tetragonal Ba2MnF6 (I4/mmm) by HSE06 → total magnetic moment per atom 0.00 μ_B/atom
CoRuP (Pnma) by r²SCAN+rVV10 → FM stabilisation energy against the most favourable competing order 50 meV per magnetic atom
rhombohedral TlSbO3 (R-3) by r²SCAN → atomic volume 18.3 A^3/atom; vs experiment: TlSbO3 (P6322): volume 17.40 Å³/atom (diffraction)
PtTl2 (I4/mcm) by r²SCAN → formation energy from the elements -0.10 eV/atom
CaLaFe2O6 (R-3) by r²SCAN+U → calculated minimum direct energy gap 0.17 eV
rhombohedral Ni3Be2Sb2 (R-3m) by r²SCAN → atomic volume 14.8 A^3/atom
La4Fe3O12 (R-3) by r²SCAN+U → atomic volume 11.9 A^3/atom
monoclinic Cs4Cu2Fe4O9 (C2) by r²SCAN → total magnetic moment per atom 0.00 μ_B/atom